First-principles data

Within PET-OMAD-S (machine-learned potential), orthorhombic tin(II) selenide in Pnma (remark: doubtful: it includes the strain energy of another functional's geometry) is found to have a ΔE_f of -0.42 eV per atom. As measured, SnSe (Pnma) has a formation enthalpy of -88.6 kJ/mol.

Within MACE-MPA-0+D3(BJ) (machine-learned potential), GeC2O6 in C222 is found to have a ΔE_f of -1.10 eV per atom.

Within PET-OMat-S (machine-learned potential), Ge₇Si₅ in C2 is found to have a ΔE_f of 0.02 eV per atom.

Within DFT-PBE, TiGeSi in C2/c (remark: doubtful: it includes the strain energy of another functional's geometry) is found to have a ΔE_f of -0.45 eV per atom.

Sn₂Pb₂P₂BrCl in P2/m was studied in DFT-r2SCAN, where its ΔE_f equals -0.43 eV per atom.

InGa3As3Sb in Cm was studied in SevenNet-l3i5+D3(BJ) (machine-learned potential), where its ΔE_f equals -0.21 eV per atom.

ordered Sn₀.₅Ge₀.₅O₂ in Cmmm was studied in DFT-PBE (remark: doubtful: it includes the strain energy of another functional's geometry), where its ΔE_f equals -1.40 eV per atom.

Ti₂Cu in I4/mmm was studied in DFT-PBEsol, where its ΔE_f equals -0.13 eV per atom. In the lab, it shows a formation enthalpy of -0.08499 eV/atom (calorimetry).